Calculated properties

AlNiCo2 [P4/mmm, #123], -3% uniaxial strain along [110] / PET-OMat-S (machine-learned potential) / mean atomic volume: 11 Å3/atom
CdBeSe2 [I-42d, #122] / HSE06 / calculated bandgap: 2.8 eV
Mg4ZnO5 [R-3m] / rigid-ion Morse (force field) / second-order elastic constant C44: 99.95 GPa / Poisson's ratio (Hill): 0.251 / speed of sound (longitudinal, polycrystalline): 8.517 km/s / polycrystalline transverse sound velocity: 4.911 km/s / Debye temperature (elastic): 768.4 K
ZnIrMg [Imma, #74] / PBEsol / enthalpy of formation: -0.3 eV/atom
γ-Si3N4 [Fd-3m], +4.5% uniaxial strain along [111] / PBEsol / calculated bandgap: 2.8 eV [experiment: unstrained Si3N4 (cubic spinel, Fd-3m): band gap 4.8 eV (powder, soft X-ray absorption and emission spectroscopy)]
OsSbS [P21/c, #14] / r²SCAN (remark: without LO-TO splitting) / maximum zone-center phonon frequency (no LO-TO splitting): 430 1/cm
Rh3Zr2Y [P4/mmm, #123] / PBEsol+DMFT / largest long-lived d-shell local moment in the paramagnetic state: 0.086 μ_B / largest equal-time local magnetic moment of any d shell: 1.229 μ_B / quasiparticle mass enhancement: 1.061
Ge3Sn2C3 [Fmm2, #42] / PBEsol / mean atomic volume: 16 Å3/atom